Simulation summary

formula  space group  case  method  remark  result  experimental value
tetragonal PdPb₂  No. 140  -  r2SCAN, corrected for spin-orbit coupling  -  E_f -0.19 eV atom⁻¹  -
PtCu3  Pm-3m  -  r2SCANh  -  volume per atom 12.5 Å^3/atom  -
cubic cadmium indium sulfide (CdIn₂S₄)  No. 227  -  LAK  -  E_f -0.90 eV atom⁻¹  -
orthorhombic cesium lead tribromide  -  -  optB88-vdW  it relaxed far from the starting structure  C33 16.4 GPa; C44 5.9 GPa; C66 7.5 GPa  -
monoclinic LiAlSi₂O₆  No. 15  -  r2SCAN+D3  -  volume per atom 9.6 Å^3/atom  volume 9.71 Å³/atom (54 K, diffraction)
Co2VGa  Fm-3m  -  DFT-PBE  -  volume per atom 12.0 Å^3/atom  volume 12.08 Å³/atom (diffraction)
NaInTe2  I4/mcm  -  hybrid DFT (HSE06)  -  theoretical min. direct gap 1.59 eV  -
rocksalt table salt  No. 225  at the r²SCAN equilibrium geometry  diffusion Monte Carlo  -  cohesive energy 3.35 eV atom⁻¹  cohesive energy 3.28 eV per atom
BaHgS2  Pmc21  on the r2SCAN+rVV10 structure  evGW0  -  theoretical min. direct gap 2.43 eV  -
monoclinic Ba(IO₃)₂·H₂O  No. 15  -  HSEsol  -  volume per atom 14.4 Å^3/atom  volume 14.91 Å³/atom (diffraction)
monoclinic NaSb  No. 14  geometry from r2SCAN plus rVV10 nonlocal correlation  DD-r2SCANH with spin-orbit coupling  -  theoretical min. direct gap 1.22 eV  band gap 0.82 eV
rhombohedral antimony arsenide (SbAs)  No. 160  -  LAK  it relaxed far from the starting structure  E_f 0.01 eV atom⁻¹  -
orthorhombic Sm₄GaSbS₉  No. 41  -  vdW-DF3-opt2  -  a-axis length 13.640 Å; lattice constant b 13.948 Å; lattice parameter c 14.169 Å  a = 13.64, b = 13.983, c = 14.166 Å (293 K, diffraction, on the paper's own axes)
monoclinic Ba₂ZnV₂O₈  No. 14  -  vdW-DF2  -  a-axis length 8.114 Å; lattice constant b 16.594 Å; lattice parameter c 6.313 Å; unit cell parameter beta 90.43 deg  -
trigonal ferrous bromide (FeBr₂)  No. 164  -  r2SCAN+rVV10  in its own antiferromagnetic order  net spin moment 0.00 μ_B/atom  saturation moment per atom 1.416 μB (in a saturating field, 4.2 K, magnetization above the metamagnetic transition at 3.15 T)
cubic Cs₂KMnF₆  -  -  PBEsol, at 300 K with vibrations, on the crystal relaxed again in that  -  volume per atom 18.8 Å^3/atom  -
D023 ZrAl3  I4/mmm  -  hybrid DFT (HSE06)  -  volume per atom 17.2 Å^3/atom  volume 17.34 Å³/atom (diffraction)
CoP  Pnma  -  optB86b-vdW  -  isotropic shear modulus 113 GPa; orientation-averaged Young's modulus 285 GPa; polycrystalline Poisson's ratio ν 0.264; C11 358 GPa; C12 141 GPa; C13 123 GPa  -
AlB2-type ZrB2  P6/mmm  -  optB88-vdW  -  bulk elastic modulus 237 GPa  bulk modulus 218 GPa
C15 ScIr2  Fd-3m  -  rVV10  -  a-axis length 7.467 Å  a = 7.346 Å (C15 Cu2Mg type)
NaAl11O17  P63/mmc  -  vdW-DF2  -  volume per atom 11.2 Å^3/atom  volume 10.53 Å³/atom (diffraction)
Na2MnGe2Se6  I4/mcm  -  revPBE  -  E_f -0.58 eV atom⁻¹  -
cubic MnGa₄  No. 229  -  MS2  -  site-resolved spin magnetic moment of Mn 1.31 μB  ordered moment 0.8 μB (for Mn, at 1.5 K, by neutron powder diffraction, on a polycrystal)
P2Se5  P21/c  -  DFT (r2SCAN)  -  E_f -0.04 eV atom⁻¹  -